Simulation summary

According to DFT (PBEsol), cubic Mo<sub>24</sub>Si<sub>7</sub>P (Im-3) has a bulk modulus of 269 GPa.
At the r2SCAN meta-GGA level, the (0001) hexagonal Nb<sub>2</sub>Ni<sub>3</sub>Ga surface (P6<sub>3</sub>/mmc) (remark: on (0001), S next to Ga and Nb, H to Nb and Ni) shows an energy of H2S's fragments side by side in r2SCAN of -2.10 eV.
According to r2SCAN meta-GGA, hexagonal ZrMn<sub>6</sub>GaSn<sub>5</sub> (P-6m2) has a volume of 18 Å³ per atom.
According to DD-r2SCANH with spin-orbit coupling, tetragonal LaBiO<sub>2</sub>I<sub>2</sub> (P4mm) has an excess of the least direct gap over the band gap by DD-r2SCANH of 0.17 eV.
According to HSE06 hybrid DFT, cubic SrLa<sub>2</sub>O<sub>4</sub> (Fd-3m) has a net magnetic moment of 0.0 μB per atom.
According to r2SCAN meta-GGA, the (10-11) hexagonal PuGa<sub>3</sub> surface has a work function of 4.0 eV.
At the r2SCAN meta-GGA level, the (001) monoclinic Zr<sub>8</sub>C<sub>4</sub>N<sub>3</sub> surface (C2/m) shows a surface energy of 1.7 J/m².
According to r2SCAN meta-GGA, the (20-21) hexagonal EuPd<sub>2</sub>Al<sub>3</sub> surface (P6/mmm) has a surface energy of 1.3 J/m².
According to r2SCAN meta-GGA, the (110) orthorhombic Ti<sub>4</sub>V<sub>3</sub>Mn<sub>5</sub> surface (Amm2) has a surface energy of 2.3 J/m².
According to r2SCAN meta-GGA, the (110) surface of Zn2SiO4 (I-42d) has an ionization potential of 7.9 eV.
According to r2SCAN+rVV10, the (211) A15 trimolybdenum silicide surface has a surface energy of 3.1 J/m².
At the r2SCAN meta-GGA level, rhombohedral Y<sub>3</sub>Pd<sub>2</sub> (R-3) shows a volume of 25 Å³ per atom.
At the HSE06 hybrid DFT level, Ca2Ta2O7 (Fd-3m) shows a computed least direct gap of 3.85 eV, a density of 6.48 g/cm³ and an energy above competing phases of 14 meV/atom.
At the HSE06 hybrid DFT level, LiSrSb (Pnma) shows a computed band gap of 1.2 eV.
According to the study of doping limits (r2SCAN+rVV10, against HSE06's band edges), trigonal ordered MgTe<sub>0.8</sub>Se<sub>0.2</sub> (P3m1) has a n-type doping limit below the conduction-band bottom of -0.26 eV.
According to r2SCAN meta-GGA, monoclinic Y<sub>15</sub>FeO<sub>16</sub>(O<sub>2</sub>)<sub>8</sub> (Cm) has a shear modulus of 52 GPa and a Young's modulus of 141 GPa.
At the r2SCAN+rVV10, against HSE06's band edges level, tin incorporated on the tellurium sublattice in cubic ordered Cd<sub>0.875</sub>Zn<sub>0.125</sub>Te (F-43m) shows a defect's donor level, below the conduction-band bottom of 1.19 eV, a peak of the defect's emission of 1.13 eV and a defect's classical barrier to capture of 1.16 eV.
According to r2SCAN meta-GGA, the TmRh3B(110) surface (No. 221) has a work function of 4.1 eV.
At the r2SCAN meta-GGA level, alpha-ThSi2-type lanthanum disilicide (I4<sub>1</sub>/amd) shows a density of 4.94 g/cm³, an energy above competing phases of -13 meV/atom, a cohesive energy of 5.13 eV/atom and a states at Fermi level of 0.44 per eV per atom. Experiment gives it a density of 5 g/cm³ (tetragonal, ThSi2 type).
At the r2SCAN meta-GGA level, Co8Rh15ZrS32 (Cm) shows a density of 5.44 g/cm³, an energy above competing phases of 5 meV/atom, a cohesive energy of 4.59 eV/atom and a states at Fermi level of 0.05 per eV per atom.
According to HSE06 hybrid DFT, scheelite-type SrMoO4 (I41/a) has a computed least direct gap of 5.25 eV.
At the r2SCAN meta-GGA level, orthorhombic V<sub>5</sub>Si (Cmmm) shows a shear modulus of 72 GPa and a Young's modulus of 190 GPa.
According to r2SCAN+U, triclinic Tl<sub>2</sub>Fe<sub>2</sub>HfMo<sub>6</sub>O<sub>24</sub> (P-1) has a largest atomic moment of 4.03 μB, a magnetisation of 0.00 T and a lead of parallel spins over the best other order of -3 meV per magnetic atom.
At the r2SCAN meta-GGA level, triclinic Li<sub>2</sub>Mo<sub>3</sub>S<sub>4</sub> (P1) shows a volume of 16 Å³ per atom.
According to HSE06 hybrid DFT, monoclinic barium dititanate (C2) has a computed band gap of 3.8 eV. In experiments on it, the optical gap is 3.4 eV (roughly, at an unstated temperature, from the optical absorption edge, on a single crystal).
According to r2SCAN+U, triclinic CuNi<sub>9</sub>O<sub>10</sub> (P-1) has a shear modulus of 95 GPa and a Young's modulus of 247 GPa.
According to r2SCAN meta-GGA, hexagonal BaThPd<sub>2</sub>P<sub>2</sub> (P6<sub>3</sub>/mmc) has a formation energy of -1.3 eV per atom.
According to r2SCAN meta-GGA, the (110) tetragonal cadmium silicon phosphide surface (I-42d) has a surface energy of 0.8 J/m².
According to r2SCAN meta-GGA, hexagonal LaNiAs (P6<sub>3</sub>/mmc) has a density of 7.34 g/cm³, a cohesive energy of 5.00 eV/atom and a states at Fermi level of 0.309 per eV per atom.
At the r2SCAN meta-GGA level, rhombohedral CdGa<sub>4</sub>Sb<sub>4</sub>Te (R3m) shows a bulk modulus of 50 GPa.
At the r2SCAN+U level, rhombohedral ordered Mg<sub>0.125</sub>Zn<sub>0.875</sub>NiO<sub>2</sub> (R-3m) shows a shear modulus of 90 GPa and a Young's modulus of 234 GPa.
At the r2SCAN meta-GGA level, orthorhombic Li<sub>2</sub>Ba<sub>4</sub>Cd<sub>3</sub>As<sub>6</sub> (Cmcm) shows a formation energy of -1.0 eV per atom.